{"compound": "C14 LaOs2", "expt.": "a = 5.419, c = 9.083 Å (MgZn2 type (C14))", "method": "PBEsol", "a-axis lattice constant [Å]": 5.313, "lattice parameter c [Å]": 9.161}
{"compound": "MgAgAs-type HfNiSn", "expt.": "a = 6.076 Å (laboratory powder XRD)", "method": "PBE+D3", "a-axis lattice constant [Å]": 6.062}
{"compound": "NaYTe4O10", "space_group": "P42/nbc, #133", "expt.": "a = 8.934, c = 13.485 Å (298 K, diffraction)", "method": "r²SCAN", "a-axis lattice constant [Å]": 8.988, "lattice parameter c [Å]": 13.376}
{"compound": "CrVO4-type InVO4", "expt.": "a = 5.758, b = 8.53, c = 6.587 Å (powder X-ray diffraction, on the paper's own axes)", "method": "SCAN", "a-axis lattice constant [Å]": 5.734, "lattice parameter b [Å]": 8.494, "lattice parameter c [Å]": 6.628}